Simulation summary

| crystal | space group | system | experiment | functional | V/N [Å³/atom] |
|---|---|---|---|---|---|
| C₅H₄Br₂OS₂ | No. 15 | P = 3 GPa | C5H4Br2OS2 (C2/c) at ambient pressure: volume = 15.00 Å³/atom (100 K, diffraction) | rVV10 | 12.9 |
| Li₂AgAsSeS₃ | No. 8 | biaxially strained by -2.4% in the (100) plane | - | DFT (r2SCAN) | 20.9 |
| Cs₅AuAsP | No. 166 | R3̄m ordered phase, 100% dissimilar pairs | - | hybrid DFT (HSE06) | 39.7 |
| HfTaNbN₃ | No. 156 | - | - | PET-OMAD-S (machine-learned potential) | 10.7 |
| Lu2Pb2O7 | Fd-3m | - | - | DFT (r2SCAN) | 13.5 |
| perovskite YScO₃ | - | -1% uniaxial strain parallel to [001] | - | PET-OMAD-S (machine-learned potential) | 12.0 |
| Co₄Au | No. 87 | alternating spin-up and spin-down (001) planes | - | DFT (PBEsol) | 11.3 |
| FePdNi | No. 40 | - | - | DFT (PBEsol) | 12.3 |
| SrAg₂GeS₃Se | No. 4 | - | - | DFT (PBEsol) | 22.5 |
| Co₃AgAu₂Sb₆ | No. 148 | - | - | PET-OMat-S (machine-learned potential) | 20.3 |
| CSe2 | P-3m1 | - | - | DFT-LDA | 15.7 |
| SrCdSSe | R3m | - | - | B1WC | 24.3 |
| Pb₂ZrO₄ | No. 139 | - | - | vdW-DF | 16.6 |
| CaAu₂ | No. 191 | - | CaAu2 (Imma): volume = 21.88 Å³/atom (diffraction) | LAK | 24.1 |
| Ga4As3Bi | Amm2 | Imm2 order | - | DFT (PBEsol) | 25.1 |
| HfZr₂Pt₄Ge₄ | No. 71 | P = 8 GPa | - | r2SCAN+rVV10 | 16.3 |
| Ni₃AlAg₂Cu₉ | No. 8 | - | - | EAM (force field) | 12.9 |
| AcInOSe2 | P4/nmm | - | - | DFT (PBEsol) | 23.6 |
| Cs₄RbAuO₂S | No. 123 | - | - | SevenNet-0 (machine-learned potential) | 37.1 |
| TaAg6Sb | P4/mmm | - | - | MACE-MPA-0 (machine-learned potential) | 18.9 |
| Ta₅WMn₄ | No. 123 | - | - | HISS | 14.7 |
| YAl₂BN₄ | No. 10 | - | - | DFT (PBEsol) | 9.6 |
| W₂CoIr | No. 51 | biaxially strained by -2.25% in the (010) plane | - | DFT (PBEsol) | 13.4 |
| Ba2SrAl2As4 | C2/m | - | - | PET-MAD-S 1.6 (machine-learned potential) | 28.5 |
| Fe₄CoAl₅ | No. 123 | - | - | N12 | 11.3 |
| SrMnBi2 | I-4m2 | at 6 GPa | SrMnBi2 (I4/mmm) at ambient pressure: volume = 30.32 Å³/atom (diffraction) | DFT (PBEsol) | 25.1 |
| SiO2 | I41/amd | - | SiO2 (P3121): volume = 12.62 Å³/atom (diffraction) | hybrid DFT (HSE06) | 8.5 |
| Ta3Ru4Cu | Pmmm | -2% uniaxial strain along [001] | - | MACE-MPA-0 (machine-learned potential) | 15.1 |
| C₄N₅S₃ | No. 2 | - | volume = 13.91 Å³/atom (293 K, diffraction) | r2SCAN+D3(BJ) | 13.5 |
| Mg2ZrTaN4 | P2/m | - | - | DFT (r2SCAN) | 10.9 |
| SrInAlS4 | P4/nbm | - | - | PET-OMat-S (machine-learned potential) | 26.1 |
| Si₂HCl₅ | No. 14 | +3.6% uniaxial strain parallel to [001] | - | SevenNet-0+D3(BJ) (machine-learned potential) | 26.9 |